First-principles data

- ScHSSe [Cmc21, orthorhombic]: HSE06+D3(BJ) (remark: doubtful: it includes the strain energy of another functional's geometry) formation energy from the elements -1.34 eV per atom
- HgZn4SeTe4 [Cm, monoclinic]: vdW-DF-cx (remark: doubtful: it includes the strain energy of another functional's geometry) formation energy from the elements -0.31 eV per atom
- NaHgS [C2/m, monoclinic]: r2SCAN meta-GGA formation energy from the elements -0.74 eV per atom
- Sn [C2/m, monoclinic]: DFT (PBEsol) density of states within about 0.2 eV of the Fermi energy 0.030 states/eV per atom
- Sr2Nb2O7 [Cmc21], -2% uniaxial strain along [100]: DFT (PBEsol) hole effective mass m_h* harmonically averaged over directions 1.923 m_e, ΔE vs. the undeformed cell 4.045 meV per atom, uniaxial stress (+ tensile, − compressive) -4.494 GPa
- Ir2Ge3 [C2/c, monoclinic]: DFT (PBEsol) mean atomic volume 17.4 Å3/atom
- Na2AlGaSSe3 [P1, triclinic], on the lattice of Cu2AlGaSSe3: HSE06 hybrid DFT calculated smallest direct gap 3.577 eV
- L10 AuCu [P4/mmm], +1.6% uniaxial strain along [110]: TPSS (remark: doubtful) Fermi velocity averaged over the Fermi surface 9.866 10⁵ m/s
- HfSn2PtS8 [P3m1, trigonal], +3.6% biaxial strain in the (0001) plane: rev-vdW-DF2 50th-percentile optical transition energy 3.568 eV, ΔE vs. the undeformed cell 26.64 meV per atom, average in-plane stress (σ_xx + σ_yy)/2 (tensile > 0) 5.247 GPa
- TaPt2Ni [I-4m2]: SCAN (remark: doubtful: it includes the strain energy of another functional's geometry) ΔE relative to Pmmn 75.38 meV per atom
- Ti5Mo4 [P-3m1, trigonal]: r2SCAN meta-GGA elastic stiffness constant C33 259.8 GPa, elastic stiffness constant C44 42.06 GPa, Hill-averaged Poisson ratio 0.369, longitudinal sound velocity v_l (polycrystalline) 5.587 km/s, polycrystalline transverse sound velocity 2.546 km/s, Debye characteristic temperature from elastic data 338.5 K
- Fe3Ni5 [P4/mmm, tetragonal], on the lattice of Pt3Ni5: DFT (PBEsol) net magnetization 1.43 μB per atom
- TaCoNiAl [F-43m]: DFT-LDA density of states within about 0.2 eV of the Fermi energy 0.960 states/eV per atom, Fermi velocity averaged over the Fermi surface 2.261 10⁵ m/s
- CO2 [P42/mnm, tetragonal]: GLLB-SC calculated smallest direct gap 11.63 eV
- W4Pd5Pt3 [C2]: SOGGA formation energy from the elements -0.24 eV per atom
- Y3HfN4 [Cmmm, orthorhombic]: DFT (PBEsol) mean atomic volume 13.4 Å3/atom
- CuO2F [C2221, orthorhombic], -3% biaxial strain in the (001) plane, other dimensions held: r2SCAN+D3(BJ) average distance from each atom to its closest neighbor 1.589 Å, shortest center-to-vertex distance in the F coordination polyhedron 1.882 Å, maximum first-shell bond length around fluorine 1.882 Å
- delafossite LaCuO2 [R-3m, rhombohedral]: DFT (PBEsol) mean atomic volume 17.7 Å3/atom; vs experimental value: volume 18.10 Å³/atom (diffraction)
- FeIr2Al4 [I4/mmm, tetragonal]: r2SCAN meta-GGA lattice constant a 5.842 Å, c 5.866 Å, ρ_calc 9.093 g/cm³, average distance from each atom to its closest neighbor 2.533 Å
- Li5MnPt6 [Immm, orthorhombic], spins ferromagnetic: optPBE-vdW net magnetization 0.33 μB per atom
- WPt2Al4 [R-3m, rhombohedral]: DFT (PBEsol) formation energy from the elements -0.59 eV per atom
- Bi3O4I [P4/mmm, tetragonal]: LAK mean atomic volume 20.2 Å3/atom
- BaPt2BiSb [P21/m]: N12 (remark: doubtful: it includes the strain energy of another functional's geometry) formation energy from the elements -0.69 eV per atom
- CoRu2 [Cmcm, orthorhombic], on the lattice of CoNi2: DFT (PBEsol) bulk modulus B 660 GPa